With PBE+D3(BJ), we obtain for Bi<sub>3</sub>SbSeTe<sub>5</sub> (No. 6) (-1.6% axial strain in the [100] direction) a calculated energy gap of 0.3 eV. Calculations on V5B2Si (I4/mcm) (+3% uniaxial strain along [110]) with vdW-DF-cx yield a calculated energy gap of 0.0 eV. With PBE+D3, we obtain for Mg2CdZnO4 (I4/mmm) a calculated energy gap of 0.5 eV. Measurements on SiC (phase not stated) find a band gap of 3.26 eV. Calculations on SiC (No. 6) with BLYP yield a calculated energy gap of 0.0 eV. Calculations on Al<sub>4</sub>SeS<sub>3</sub> (No. 6) with PBEsol+D3(BJ) yield a calculated energy gap of 1.7 eV. With MS2, we obtain for NbLi<sub>2</sub>Se<sub>2</sub> (No. 115) (P-4m2 ordered phase, 100% dissimilar pairs) a calculated energy gap of 0.0 eV. With PBE0@PBE, we obtain for PbMgS2 (R3m) a calculated energy gap of 2.6 eV. Calculations on AlGaN<sub>2</sub> (No. 156) (+1% equibiaxial strain in (0001), other strain components zero) with PBEsol yield a calculated energy gap of 2.7 eV. With HSE06, we obtain for Ga<sub>4</sub>TeSe<sub>3</sub> (No. 164) (P-3m1 ordered phase, 17% dissimilar pairs) a calculated energy gap of 1.4 eV. With PBEsol, we obtain for Cu<sub>3</sub>Li (No. 139) (biaxial ε<sub>∥</sub> = -1%, (110) plane) a calculated energy gap of 0.0 eV. With HSE06@PBE, we obtain for AlGaB<sub>2</sub>N<sub>4</sub> (No. 156) a calculated energy gap of 4.2 eV. In the lab, NiF2 (P42/mnm) shows a band gap of 9.0 eV. With mBJ, we obtain for rutile NiF<sub>2</sub> (remark: doubtful) a calculated energy gap of 0.2 eV. With vdW-DF-cx, we obtain for VTiSi<sub>4</sub> (No. 38) (biaxial ε<sub>∥</sub> = +1.2%, (010) plane) a calculated energy gap of 0.0 eV. Calculations on InSc<sub>6</sub>N<sub>7</sub> (No. 166) (at a pressure of 4 GPa) with optB88-vdW yield a calculated energy gap of 0.3 eV. With r2SCAN, we obtain for Ni<sub>6</sub>ScC<sub>2</sub>Te<sub>2</sub> (No. 6) a calculated energy gap of 0.0 eV. Calculations on CoNi2Cu (R3m) (+2.4% uniaxial strain along [11-20]) with PBE yield a calculated energy gap of 0.0 eV. Experimentally, Si0.5Ge0.5 (alloy, amorphous) has an optical gap of 1.45 eV (film, hydrogenated a-Si,Ge:H, about 50 at.% Ge, glow discharge, Tauc plot). With HSE06, we obtain for zinc blende SiGe a calculated energy gap of 1.1 eV. Calculations on CoRu3Si4 (Pm) with PBE yield a calculated energy gap of 0.0 eV. Calculations on Al<sub>2</sub>InAs<sub>3</sub> (No. 156) (in the InAl<sub>2</sub>P<sub>3</sub> lattice) with HSE06@PBE yield a calculated energy gap of 1.5 eV. Calculations on pyrochlore Ti<sub>2</sub>Yb<sub>2</sub>O<sub>7</sub> with mBJ (remark: 4f levels left out) yield a calculated energy gap of 3.8 eV. Calculations on GaSc<sub>2</sub>Y<sub>2</sub>N<sub>5</sub> (No. 12) with r2SCAN yield a calculated energy gap of 0.9 eV. When TiO2 (I41/amd) is measured, the band gap is 3.2 eV (anatase). Calculations on anatase TiO2 (I41/amd) with r2SCANh yield a calculated energy gap of 3.3 eV. Experimentally, Sn4SSe3 (alloy, Pnma) at ambient pressure has a band gap of 0.99 eV (77 K). Calculations on Sn4SSe3 (Pm) (at 2 GPa) with rev-vdW-DF2 yield a calculated energy gap of 0.5 eV. Calculations on Zn<sub>3</sub>CTe (No. 47) with PBEsol yield a calculated energy gap of 0.0 eV. In experiments on MgTe (phase not stated) at ambient pressure, the band gap is 3.6 eV. With GW (G0W0@PBE), we obtain for MgTe (P63/mmc) (at 8 GPa) a calculated energy gap of 1.7 eV. Experimentally, AlGaO3 (alloy, R-3c) has a band gap of 6.45 eV (film, XPS energy-loss onset). With PBE+D3(BJ), we obtain for AlGaO<sub>3</sub> (No. 8) a calculated energy gap of 3.3 eV. With r2SCAN, we obtain for ZnNaCO<sub>3</sub>F (No. 187) a calculated energy gap of 2.8 eV. Measurements on unstrained FeSi (cubic, P213) find a band gap of 0.06 eV (approximate, below 100 K; gap closes at higher temperature). With HSE06, we obtain for B20 FeSi (+1% equibiaxial strain in (111), other strain components zero) (remark: doubtful: the k-points may have missed a band edge, or a crossing of bands) a calculated energy gap of 1.5 eV. Measurements on AlGa2N3 (alloy, P63mc) find a band gap of 4.09 eV (film, photoluminescence peak). Calculations on AlGa<sub>2</sub>N<sub>3</sub> (No. 156) with PBE yield a calculated energy gap of 2.2 eV. As measured, unstrained SiO2 (α-quartz, P3121) has a band gap of 8.9 eV. With GW (G0W0@PBE), we obtain for alpha-quartz SiO2 (P3121) (-3% biaxial strain in the (0001) plane) a calculated energy gap of 9.0 eV. Calculations on TiNbSrBaO<sub>6</sub> (No. 99) (biaxial ε<sub>∥</sub> = +1.2%, (001) plane) with revPBE yield a calculated energy gap of 0.0 eV. With GFN1-xTB (tight binding), we obtain for Mo<sub>3</sub>WS<sub>5</sub>Se<sub>3</sub> (No. 8) (remark: doubtful: it relaxed to a cell whose proportions differ from the given one's by over 8%) a calculated energy gap of 1.2 eV.